Simulation summary

Task: estimate the PBE result for Na<sub>4</sub>IrO<sub>4</sub> in No. 87 (at 5 GPa) (remark: without LO-TO splitting).
Answer: highest phonon wavenumber at q = 0 (without LO–TO splitting) 714 1/cm

Q: What does r²SCAN give for Ba<sub>2</sub>TiSnO<sub>6</sub> in No. 25 (-1.6% uniaxial strain along [001])?
A: The cell length a is 4.083 angstrom, the unit cell dimension b is 8.127 angstrom, the cell length c is 4.055 angstrom, the density ρ is 6.630 g/cc, the mean NN distance is 2.139 angstrom and the smallest first-neighbour distance of titanium is 1.859 angstrom.

Q: What does PBE give for SnO2 in P6222?
A: The mean atomic volume is 23.1 Å3/atom.
As measured, SnO2 (P42/mnm) has a volume of 11.92 Å³/atom (diffraction).

Q: What does PBEsol give for Mg<sub>2</sub>SnGeO<sub>6</sub> in No. 146 (-0.8% uniaxial strain along [1-100])?
A: The electron effective mass m* is 0.31 m0.